{"formula": "w-BN", "case": "+1% uniaxial strain along [0001]", "xc": "PBEsol", "remark": "without LO-TO splitting", "top zone-centre optical mode [cm^-1]": 1109, "observed": "unstrained BN (hexagonal, AA' stacking, P63/mmc): highest zone-centre phonon 1366 cm⁻¹ (Raman spectroscopy)"}